Simulation summary

HfTiV2O8 (space group Cmm2), +2.4% strain along [100], no Poisson relaxation
functional: PBE
DOS within ~0.4 eV of EF: 0.369 states/eV per atom
largest atomic spin magnetic moment: 1.164 Bohr magnetons
axial stress under uniaxial loading (tensile positive): 9.338 GPa

Heusler CuRh2Sn (space group Fm-3m)
functional: PW91
DOS within ~0.2 eV of EF: 0.399 states/eV per atom
mean carrier speed at the Fermi energy: 5.077 10⁵ m/s

Mg3Zn5O8 (space group P3m1), -1% biaxial strain in the (11-20) plane
functional: rigid-ion Morse (force field)
V/N: 12 Å³ per atom

1T-hafnium(IV) sulfide, +0.8% biaxial strain parallel to (0001)
functional: PBE+D3(BJ)
remark: without LO-TO splitting
highest-frequency Γ mode without LO–TO splitting: 329 cm⁻¹
lab value: unstrained HfS2 (1T, P-3m1): highest zone-centre phonon = 337.4 cm⁻¹ (single crystal, 300 K, Raman scattering)

Cu3Au-type AuAg3, in the MgAg3 lattice
functional: LDA
DOS within ~0.2 eV of EF: 0.251 states/eV per atom

Ru3Co (space group Imm2), -1.5% strain applied along the [010] axis
functional: PBE+rVV10L
DOS within ~0.2 eV of EF: 1.038 states/eV per atom
mean carrier speed at the Fermi energy: 3.920 10⁵ m/s
spin polarisation in the vicinity of the Fermi level: 2.99 %
largest atomic spin magnetic moment: 0.654 Bohr magnetons
strain-induced change in total energy: 4.689 meV/atom
axial stress under uniaxial loading (tensile positive): -7.671 GPa

Nb2TiRe (space group P2/m), (001) plane strained biaxially by +2.4%, remaining dimensions unchanged
functional: PBE
DOS within ~0.2 eV of EF: 1.053 states/eV per atom
strain-induced change in total energy: 24.76 meV/atom
avg. in-plane stress (+ = tension): 9.282 GPa

ZrMoS5 (space group Pm), P = 2 GPa
functional: PBE
remark: doubtful: the cell's symmetry or starting geometry may have kept it from a lower structure
DOS within ~0.2 eV of EF: 0.380 states/eV per atom

Cr2CoPb (space group Fm-3m)
functional: PBE
net magnetic moment μ: 2.0 Bohr magnetons per atom

ordered Sn0.5Ge0.25Si0.25 (space group P-4m2), P = 4.5 GPa
functional: LDA
remark: without LO-TO splitting
highest-frequency Γ mode without LO–TO splitting: 373 cm⁻¹

Ga2CS (space group P3m1), +1% biaxial strain in the (0001) plane
functional: r2SCAN
strain-induced change in total energy: 2.733 meV/atom
avg. in-plane stress (+ = tension): 2.690 GPa

cadmium monoantimonide (space group Pbca)
functional: PET-MAD-S 1.6 (machine-learned potential)
V/N: 29 Å³ per atom
lab value: volume = 28.46 Å³/atom (diffraction)

lutetium(III) nitride (space group Fm-3m), (001) plane strained biaxially by +1.6%, remaining dimensions unchanged
functional: PBEsol
⟨dNN⟩: 2.349 Å
minimum first-shell coordination distance d_min of N: 2.349 Å
distance from N to its farthest first-shell neighbor: 2.387 Å

Co3Au3Sn2 (space group P-6m2), +3% biaxial strain parallel to (0001)
functional: PBEsol
V/N: 16 Å³ per atom

Ba2TiNbO6 (space group P4/mmm), P = 5 GPa
functional: MACE-MPA-0 (machine-learned potential)
remark: without LO-TO splitting
highest-frequency Γ mode without LO–TO splitting: 504 cm⁻¹

ordered Ta0.5Nb0.5N (space group P-6m2), +3.6% strain applied along the [1-100] axis
functional: PBE
lattice parameter along the a axis: 3.029 Å
unit-cell parameter c: 5.757 Å
crystal density: 11.21 g/cm3
⟨dNN⟩: 2.234 Å
minimum first-shell coordination distance d_min of N: 2.232 Å
distance from N to its farthest first-shell neighbor: 2.281 Å

HfZrV2Si2Ge2 (space group Pmm2), -0.75% strain applied along the [001] axis
functional: PBEsol
remark: doubtful
strain-induced change in total energy: 0.194 meV/atom

rock salt titanium(IV) carbide, P = 2.5 GPa
functional: PBEsol
DOS within ~0.2 eV of EF: 0.149 states/eV per atom
mean carrier speed at the Fermi energy: 5.634 10⁵ m/s

β-trisilicon tetranitride, +4.5% [11-20]/[1-100] shear strain
functional: GFN1-xTB (tight binding)
electron effective mass m*: 1.33 m₀
lab value: Si3N4 (amorphous): electron mass = 0.5 m_e (film, approximate value)

zinc blende gallium monoarsenide (space group F-43m), -1.5% biaxial strain parallel to (001)
functional: optB88-vdW
strain-induced change in total energy: 3.729 meV/atom
avg. in-plane stress (+ = tension): -1.650 GPa

ordered Ge0.75Si0.25 (space group P-4m2)
functional: rSCAN
calculated Eg (direct): 0.888 eV

GaInO3 (space group R3c), on the lattice of ScInO3
functional: PBEsol
remark: without LO-TO splitting
highest-frequency Γ mode without LO–TO splitting: 547 cm⁻¹

β-Sn-type indium monoantimonide, +1.6% biaxial strain parallel to (001)
functional: PBEsol
DOS within ~0.2 eV of EF: 0.423 states/eV per atom
mean carrier speed at the Fermi energy: 11.80 10⁵ m/s
avg. in-plane stress (+ = tension): 2.124 GPa

HfMoN2 (space group P-3m1), +2.25% strain applied along the [1-100] axis
functional: r2SCAN
lattice parameter along the a axis: 3.004 Å
unit-cell parameter c: 5.727 Å
crystal density: 11.38 g/cm3
⟨dNN⟩: 2.236 Å
minimum first-shell coordination distance d_min of N: 2.234 Å
distance from N to its farthest first-shell neighbor: 2.248 Å

HfTa3 (space group Cmmm), +3% strain along [001], no Poisson relaxation
functional: CHGNet 0.3.0 (machine-learned potential)
strain-induced change in total energy: 11.31 meV/atom
axial stress under uniaxial loading (tensile positive): 6.147 GPa

NaLaS2 (space group I41/amd)
functional: PBE+D3
V/N: 25 Å³ per atom

CoNiSi4 (space group C2/m), -3% biaxial strain parallel to (010)
functional: GFN1-xTB (tight binding)
V/N: 14 Å³ per atom

TaVWN3 (space group Amm2), -1.2% uniaxial strain along [001]
functional: LDA
DOS within ~0.2 eV of EF: 0.403 states/eV per atom

InS (space group P63/mmc)
functional: SevenNet-0+D3(BJ) (machine-learned potential)
remark: without LO-TO splitting
highest-frequency Γ mode without LO–TO splitting: 307 cm⁻¹
lab value: InS (Pnnm): highest zone-centre phonon = 317.6 cm⁻¹ (single crystal, 300 K, Raman scattering)

Ni3Pd (space group Fm-3m)
functional: MEAM (force field)
V/N: 12 Å³ per atom

Fe8CoNi3 (space group P-3m1)
functional: SevenNet-0 (machine-learned potential)
V/N: 10 Å³ per atom

GeBiSbTe4 (space group I-4m2)
functional: PET-OMat-S (machine-learned potential)
V/N: 33 Å³ per atom